Calculated properties

calcium gallate (#33)
functional: r2SCAN
mean atomic volume: 13.0 Å^3/atom
experiment: volume = 12.69 Å³/atom (diffraction)

lithium carbide (#71)
functional: r²SCAN+rVV10
αV/3 at 300 K (r2SCAN, full QHA): 30.2 10⁻⁶/K
r²SCAN fraction of the positive part of CTE(300 K) compensated by modes with γi < 0: 0.00 %
product of the modulus of elasticity E and the squared mean coefficient of linear thermal expansion at 300 K from r2SCAN with van der Waals corrections: 55.9 J/(m³ K²)

K2NaO8TlZn6 (#4)
functional: Boltzmann equation in r²SCAN
r2SCAN coherence fraction κC/(κP + κC) at 300 K: 45 %
ratio of largest to smallest principal lattice thermal conductivity at 300 K from the phonon Boltzmann equation at the r²SCAN level: 1.67
minimum over directions of the lattice thermal conductivity κl at 300 K from r2SCAN Boltzmann transport: 0.82 W/m·K
average frequency-normalised phonon broadening at 300 K at the r2SCAN level: 4.4 %
mean κ_lat at T = 300 K obtained by solving the phonon Boltzmann equation with r2SCAN force constants: 1.07 W/m·K

SiTaTc (#189)
functional: r2SCAN
room-temperature resistivity: 132.9 μΩ·cm

vanadium monoxide (#194)
functional: HSE06
ω_max(Γ) in HSE06 without LO-TO splitting: 537 cm^-1
band strength A of the most intense infrared absorption with the HSE06 hybrid functional: 533 km/mol per formula unit
total IR intensity per unit volume (HSE06): 46.75 km/mol per Å³
fraction of the total IR intensity in the strongest line (HSE06): 58 %
strongest IR-active phonon frequency from the HSE06 hybrid functional: 504 cm^-1

Cs6Lu8O18 (#2)
functional: r²SCAN0
E_f: -2.78 eV/atom

AuBeCuGeTe4 (#82), temperature: 600, bands: hse06, carriers: electrons, doping: 19
functional: r²SCAN's bands fitted to HSE06's (with spin-orbit coupling)
HSE06+SOC band gap of the bands used: 0.67 eV

hexagonal GaInO3 (#194), gap: HSE06, wavelength: 589, thickness: 500
functional: r²SCAN with independent particles and HSE06's gap
spread of the absorption onset energy E_onset between polarisations: 0.59 eV
linear absorption coefficient at a wavelength of 589 nm: 0.00 per μm
photovoltaic efficiency limit for an absorber thickness of 500 nm: 1.0 %
independent-particle electronic dielectric constant: 3.76
Abbe number: 29.6

HfMgO6Te(11-21) surface (#149)
functional: r2SCAN
surface energy: 1.68 J/m²

B4Co2Mn (#71)
functional: r²SCAN, at 300 K with vibrations
mean atomic volume at T = 300 K (r²SCAN, lattice vibrations included): 7.76 Å^3/atom

Ti2B2C (P63/mmc), (10-12) surface
functional: PBEsol
surface energy: 3.40 J/m²

Ba5Nb2O9 (I4/mmm)
functional: r2SCAN
magnetic moment per atom: 0.00 μB per atom